DFT results

formula; space group; case; expt.; theory; remark; result
Mn2AlB2 MAB phase; Cmmm; -; volume = 9.35 Å³/atom (diffraction); MACE-MPA-0 (machine-learned potential); -; volume 9.0 Å^3/atom
MnTiF₆ (manganese(II) hexafluorotitanate); Fm3̄m; +2% [111] uniaxial strain; -; MS-B86bl; -; calculated bandgap 1.96 eV
CdHOBr; P6₃mc; +1.5% (0001) biaxial strain; -; DFT-PBEsol; -; static dielectric constant 10.1
ordered La₃P₂Se₀.₅S₀.₅; C2/m; -; -; DFT-PBEsol; -; heat of formation -1.81 eV atom⁻¹
W₂VCN₂; Amm2; -; -; DFT-PBEsol; -; electrical resistivity at 300 K 17.2 μΩ cm
ordered BeZnS₁.₅Te₀.₅; Amm2; P = 4 GPa; -; DFT-r2SCAN; without LO-TO splitting; highest optical phonon frequency at Γ 581 cm^-1
CuNiPtHf; F4̄3m; -; -; PET-OMat-S (machine-learned potential); -; heat of formation -0.55 eV atom⁻¹
AgAlTe2; P-4m2; -; -; rSCAN; doubtful: it includes the strain energy of another functional's geometry; heat of formation -0.41 eV atom⁻¹
SnTi₃; I4/mmm; -; -; DFT-r2SCAN; -; "300 K lattice-scattering resistivity in the basal plane 52.23 μΩ cm; ρc (phonon-limited, 300 K) 69.92 μΩ cm; λe-ph 0.540; 300 K electron mean free path 2.599 nm"
TiMo5IrAg; Pmm2; -; -; DFT-PBEsol; -; calculated bandgap 0.00 eV
Zr₃Al; P6₃/mmc; -; Zr3Al (Pm-3m): resistivity = 93 μΩ cm (293 K); DFT-PBEsol; -; "300 K lattice-scattering resistivity in the basal plane 72.91 μΩ cm; ρc (phonon-limited, 300 K) 36.34 μΩ cm; λe-ph 0.521; 300 K electron mean free path 6.956 nm"
PdY; Cmcm; -; -; r²SCAN+rVV10; -; calculated bandgap 0.00 eV
ordered Rb₁.₂₅Li₀.₇₅O; P4̄3m; -; -; MACE-MPA-0 (machine-learned potential); -; volume 21.4 Å^3/atom
ZnBe₂Se₂Te; I4̄m2; -; -; DFT-r2SCAN; -; volume 20.8 Å^3/atom
Ru₃Zr₂Hf; P4/mmm; -; -; AM05; -; volume 16.8 Å^3/atom
ordered Ga₀.₂Al₀.₈N; I4/m; -; -; DFT-PBEsol; -; average electron effective mass 0.44 m₀
ordered Cd₀.₂₅Hg₀.₂₅Zn₀.₅Se; P4̄2m; -; -; DFT-HSE06; -; "a 5.901 Å; length of lattice vector c 5.981 Å; calculated density 6.056 g cm⁻³; avg. NN distance rNN 2.529 Å; avg. distance from Se to its 4 NNs 2.569 Å"
Ga5AlP4As2; P3m1; -; -; MACE-MPA-0 (machine-learned potential); -; volume 21.7 Å^3/atom
MnCo2Al; Fm-3m; -; -; TM; -; "average Fermi velocity 1.646 10⁵ m/s; degree of spin polarisation around EF 86.00 %; maximum local spin moment 2.608 μ_B"
HgSrCs₂Cl₆; Fm3̄m; -; -; DFT (LDA); -; volume 30.5 Å^3/atom
CdAg₂GeS₂Se₂; Fmm2; -; -; DFT-HSE06; doubtful; hole effective mass (harmonic mean over directions) 0.349 m₀
InSb (indium(III) antimonide); -; -; longitudinal speed of sound = 3.7 km/s, transverse speed of sound = 1.91 km/s (293 K), Debye temperature = 200 K (zincblende, 0 K); PET-OMAD-S (machine-learned potential); -; "longitudinal sound speed in the polycrystalline material 3.751 km s⁻¹; polycrystalline shear wave velocity 2.032 km s⁻¹; ΘD (elastic) 207.2 K"
Ti3Pd5; P4/mmm; -; a = 3.263, c = 11.436 Å (tetragonal tP8); DFT-r2SCAN; -; "a 3.276 Å; length of lattice vector c 11.45 Å; calculated density 9.135 g cm⁻³; avg. NN distance rNN 2.661 Å"
AlLuLa₂O₆; R3̄; -; -; DFT-r2SCAN; -; "⟨ε∞⟩ 4.443; isotropically averaged refractive index n(λ → ∞) 2.108; ne − no -0.086"
Mg2ZnCdIn2; P-4m2; -; -; DFT-r2SCAN; -; "electronic density of states near the Fermi level (within about 0.4 eV) 0.329 states/eV per atom; max. Γ phonon freq. (computed cell) 216.4 cm^-1"
HfCaNa₂Te₄; P2/m; P = 8 GPa; -; DFT-PBEsol; doubtful: differences from other cells or methods may come from unequal k-meshes, smearings or other settings; lowest zone-center optical phonon frequency (negative if imaginary) 44.01 cm^-1
GeSe₂ (germanium diselenide); I4/mcm; -; -; DFT-PBEsol; "doubtful: differences from other cells or methods may come from unequal k-meshes, smearings or other settings; without LO-TO splitting"; highest optical phonon frequency at Γ 247 cm^-1
AuCs₄Br₃; Cmmm; -; -; BEEF-vdW; doubtful; hole effective mass (harmonic mean over directions) 2.968 m₀
Sc₄SiSeS₂; P2/m; -; -; DFT-PBEsol; -; bulk modulus 94 GPa
Zr₂HfS₂Se₂Te₂; Cm; +2.4% (001) biaxial strain; -; r²SCAN+D3(BJ); -; "electronic density of states near the Fermi level (within about 0.2 eV) 0.056 states/eV per atom; E_strained − E_unstrained 5.744 meV atom⁻¹; mean in-plane stress (negative in compression) 1.367 GPa"
Sc₃LuN₄; P6̄m2; -; -; MS-B86bl; -; hole effective mass (harmonic mean over directions) 0.352 m₀
MoWO5; Amm2; -; -; DFT (LDA); -; calculated bandgap 0.00 eV